Simulation summary

DFT-r2SCAN run on Ga4C [P-43m, cubic], at 2 GPa finished: volume = 15.4 A^3/atom
PET-MAD-S 1.6 (machine-learned potential) run on VW2Ge3Si3 [Cm, monoclinic] finished: volume = 13.9 A^3/atom
DFT-r2SCAN run on PbTi2SiO8 [P3m1, trigonal], at 1 GPa finished: volume = 23.9 A^3/atom
SevenNet-0+D3(BJ) (machine-learned potential) run on Sb4S3Te3 [C2/m], +2.4% uniaxial strain along [001] finished: volume = 28.5 A^3/atom
Stillinger-Weber (force field) run on Cd2SSe [P3m1], +1.5% uniaxial strain along [0001] finished: volume = 26.5 A^3/atom
MACE-MPA-0 (machine-learned potential) run on Heusler Co2MnGa [Fm-3m, cubic], +0.75% uniaxial strain along [110] finished: volume = 11.9 A^3/atom
PET-OMat-S (machine-learned potential) run on orthorhombic NdBO3, at 3 GPa finished: volume = 11.7 A^3/atom; vs expt.: NdBO3 (Pnma) at ambient pressure: volume 11.73 Å³/atom (diffraction)
PET-OMat-S (machine-learned potential) run on Li3Ti2Ir3B [R3m, rhombohedral] finished: volume = 12.9 A^3/atom
DFT-PBEsol run on Nb4AlSiC2 [Pm, monoclinic], at 20 GPa finished: volume = 12.7 A^3/atom
PET-OMat-S (machine-learned potential) run on H4CuO2Cl2 [C2/m] (remark: not the ground state) finished: volume = 13.6 A^3/atom; vs expt.: H4CuO2Cl2 (Pmna): volume 12.48 Å³/atom (diffraction)
PET-OMat-S (machine-learned potential) run on CaCu5-type LaCo5 finished: volume = 14.5 A^3/atom; vs expt.: volume 14.96 Å³/atom (diffraction)
DFT-r2SCAN run on ordered Hf0.5Ti0.5O2 [Pc, monoclinic], +1.5% uniaxial strain along [001] finished: volume = 10.8 A^3/atom
PET-MAD-S 1.6 (machine-learned potential) run on Sr2IrO4 [I4/mmm, tetragonal], at 3 GPa finished: volume = 13.5 A^3/atom; vs expt.: Sr2IrO4 (I41/acd) at ambient pressure: volume 13.89 Å³/atom (diffraction)
CHGNet 0.3.0 (machine-learned potential) run on Sr2TiSnO6 [P4/mmm] finished: volume = 13.1 A^3/atom
DFT-PBEsol run on CrSO6 [P4mm, tetragonal] finished: volume = 12.9 A^3/atom
DFT-PBEsol run on SrMgFeH6 [F-43m, cubic] finished: volume = 9.1 A^3/atom
DFT (LDA) run on Nb2O5 [I4/mmm, tetragonal] finished: volume = 18.5 A^3/atom; vs expt.: Nb2O5 (C2/c): volume 11.91 Å³/atom (diffraction)
MACE-MPA-0 (machine-learned potential) run on Na2OsO4 [P-62m, hexagonal], -1.2% biaxial strain in the (0001) plane finished: volume = 12.3 A^3/atom
GFN1-xTB (tight binding) run on ordered Mo0.75W0.25Se2 [Pmm2, orthorhombic] finished: volume = 19.7 A^3/atom
PET-OMat-S (machine-learned potential) run on beta-Ga2Se3 [Cc] finished: volume = 26.2 A^3/atom; vs expt.: volume 24.56 Å³/atom (diffraction)
MACE-MPA-0 (machine-learned potential) run on Li6CoO4 [P42/nmc] finished: volume = 9.3 A^3/atom
DFT (LDA) run on rock-salt ScN finished: volume = 10.9 A^3/atom; vs expt.: volume 11.39 Å³/atom (diffraction)
MEAM (force field) run on MnCoNi2 [Pmmm, orthorhombic], +0.5% biaxial strain in the (010) plane finished: volume = 11.4 A^3/atom
MACE-MPA-0 (machine-learned potential) run on Ca2TiSnO6 [Pmm2] finished: volume = 13.1 A^3/atom
PET-MAD-S 1.6 (machine-learned potential) run on NbTiSiGe [Pmmm, orthorhombic], at 5 GPa finished: volume = 15.2 A^3/atom
DFT-PBE run on WAl3 [I4/mmm, tetragonal] finished: volume = 15.3 A^3/atom
BLYP run on Heusler LiIrGa2, -3% biaxial strain in the (001) plane finished: volume = 15.0 A^3/atom; vs expt.: unstrained LiIrGa2 (Fm-3m): volume 13.53 Å³/atom (diffraction)
DFT-PBE run on Cs2CrCl4 [I4/mmm, tetragonal] finished: volume = 32.8 A^3/atom
r2SCAN+D3(BJ) run on NaHTi2O5 [Cm, monoclinic] finished: volume = 11.1 A^3/atom
DFT-PBEsol run on CuSn4 [Ccce], -2% uniaxial strain along [010] finished: volume = 23.2 A^3/atom
EAM (force field) run on TiW6 [Fmmm, orthorhombic], +1.2% biaxial strain in the (001) plane finished: volume = 16.3 A^3/atom
DFT (LDA) run on PtSeTe [P3m1, trigonal] finished: volume = 21.3 A^3/atom